First-principles data

Al2PSb [R3m] was studied in PBEsol, where its average volume per atom equals 25 Å^3/atom.
Within PBE+D3(BJ), InVS2Se2 [Cm] (+2.25% [001] uniaxial strain, lateral dimensions fixed) is found to have a net magnetization of 0.3 Bohr magnetons per atom.
Within PBEsol, Rh3Co3Al2 [P-6m2] is found to have an E_f of -0.3 eV atom⁻¹.
A sheet of HfSSe (-1% biaxial strain in its plane) was studied in PBEsol, where its E_vac − E_CBM equals 5.2 eV.
Sn3N4 [I-43d] was studied in PBEsol, where its bulk modulus B0 equals 76 GPa. Measurements on Sn3N4 (γ, spinel, Fd-3m) find a bulk modulus of 149 GPa (equation of state).
Within PBEsol, NaHZnSiO4 [P2_12_12_1] ((100) in-plane biaxial strain of +0.75%) is found to have a me* of 0.44 m_e.
Within PBEsol, Zn2SSe [P3m1] (+1.5% uniaxial strain along [11-20]) is found to have a mh* (harmonic average over directions) of 0.358 m_e, an energy difference ΔE with respect to the unstrained lattice of 1.131 meV atom⁻¹ and a uniaxial stress (tension positive) of 1.238 GPa.
Cu2VOF4 [Cmcm] was studied in PBE+U, where its average volume per atom equals 14 Å^3/atom.
Within PBE, BaZnSe2 [P3m1] (at 0.5 GPa) is found to have a volume change of -1.857 %.
Within BLYP, CoNi3Ge4 [R3] is found to have an E_f of 0.0 eV atom⁻¹.
Within PBEsol, Fe3PtNi2 [P4/mmm] (remark: doubtful: it includes the strain energy of another functional's geometry) is found to have an E_f of -0.1 eV atom⁻¹.
Within PBE+D3(BJ), WMoTe4 [P21/m] (+4.5% uniaxial strain along [100]) is found to have a calculated band gap of 0.0 eV.
InP [P-6m2] was studied in PBEsol, where its average volume per atom equals 21 Å^3/atom. In the lab, InP (F-43m) shows a volume of 25.27 Å³/atom (diffraction).
SrHfSb2Te2 [P4mm] (-2.25% biaxial strain in the (100) plane) was studied in PBE, where its average volume per atom equals 29 Å^3/atom.
CoPt2NiSi4 [Pm] (-1% uniaxial strain along [001]) was studied in PET-OMat-S (machine-learned potential), where its average volume per atom equals 14 Å^3/atom.
Within revPBE+D3(BJ), a 2D slab of In2GaAlSe6 (both in-plane lattice constants changed by +6%) is found to have an E_vac − E_CBM of 4.7 eV.